First-principles data

Crystal	Symmetry	measured	Method	Theoretical band gap [eV]
Si₂C₆H₁₈S	#15	-	hybrid DFT (HSE06)	5.6
K₄SrC₃N₆	#229	-	hybrid DFT (HSE06)	4.8
ordered Mg₀.₈Zn₀.₂O	#87	-	hybrid DFT (HSE06)	5.2
C₅H₁₁PN₂F₄	#2	-	r²SCAN+rVV10	4.0
hexagonal beryllium nitride	-	Be3N2 (Ia-3): band gap 3.8 eV (film, ellipsometry)	hybrid DFT (HSE06)	4.6
Ag₂CaTe₂	#164	-	hybrid DFT (HSE06)	1.8
GaPtLi₂	#216	-	DFT (r2SCAN)	0.0
PtRb₂Te₂	#71	-	r²SCANh	1.7